Simulation summary

SrCaLi2Sn2 (P-3m1) was studied in DFT-HSE06, where its mean atomic volume equals 27.1 A^3/atom.
TlSbS3 (Cmc2_1) was studied in DFT (LDA), where its mean atomic volume equals 22.9 A^3/atom.
AuAgCl6 (R-3) (biaxial ε∥ = -1%, (0001) plane) was studied in PBEsol+D3(BJ)-ATM, where its mean atomic volume equals 21.9 A^3/atom.
Within DFT-HSE06, MgHg3SeTe3 (R3m) (-0.8% biaxial strain in the (0001) plane) is found to have a mean atomic volume of 33.1 A^3/atom.
SrCr2C2 (I4/mmm) was studied in vdW-DF-cx, where its mean atomic volume equals 13.8 A^3/atom.
Within r2SCAN+D3(BJ), VSn2S3Se3 (R3) (biaxial ε∥ = -1.2%, (0001) plane) is found to have a mean atomic volume of 22.8 A^3/atom.
Rb2TeO2F4 (I4/m) was studied in MS-PBEl, where its mean atomic volume equals 21.5 A^3/atom.
HfZr2CN2 (I4mm) was studied in PET-OMAD-S (machine-learned potential), where its mean atomic volume equals 11.9 A^3/atom.
Ti3S (Cmcm) was studied in OFR2, where its mean atomic volume equals 14.8 A^3/atom.
SnO (Pca21) (at 2 GPa) was studied in DFT (LDA), where its mean atomic volume equals 16.8 A^3/atom. In experiments on SnO (P4/nmm) at ambient pressure, the volume is 18.13 Å³/atom (296 K, diffraction).
Within vdW-DF2, La2MnO4 (I4/mmm) (remark: not the ground state) is found to have a mean atomic volume of 15.9 A^3/atom.
SrSn2 (I4_1/amd) was studied in DFT-PBEsol, where its mean atomic volume equals 32.1 A^3/atom.
TiPdP (P-62m) was studied in DFT-r2SCAN, where its mean atomic volume equals 14.4 A^3/atom.
Bi3O4I (P4/mmm) was studied in DFT (LDA), where its mean atomic volume equals 18.2 A^3/atom.
Within EAM (force field), Pt3Ag2 (P-3m1) is found to have a mean atomic volume of 15.4 A^3/atom.
Rb3La3S3Te2Se (Cm) was studied in BEEF-vdW, where its mean atomic volume equals 35.6 A^3/atom.
CsAgHfF6 (P312) was studied in TPSSh, where its mean atomic volume equals 22.5 A^3/atom.
Within DFT-HSE06, calcium triphosphide (C2/m) is found to have a mean atomic volume of 20.4 A^3/atom.
Cd2Al (Cmmm) was studied in DFT-PBEsol, where its mean atomic volume equals 19.8 A^3/atom.
Within SevenNet-0 (machine-learned potential), Lu2CN2O2 (P-3m1) is found to have a mean atomic volume of 13.2 A^3/atom.
Within DFT-r2SCAN, Y2HfZrSb2 (Immm) is found to have a mean atomic volume of 25.2 A^3/atom.
Within DFT-PBEsol, Sr2CN2F2 (P-3m1) (uniaxial strain ε = -1% along [1-100]) is found to have a mean atomic volume of 16.4 A^3/atom.
InAlSb2 (P3m1) (biaxial ε∥ = +1.5%, (11-20) plane) was studied in DFT-PBEsol, where its mean atomic volume equals 32.4 A^3/atom.
CaMgLi (I4mm) was studied in DFT-HSE06, where its mean atomic volume equals 27.9 A^3/atom.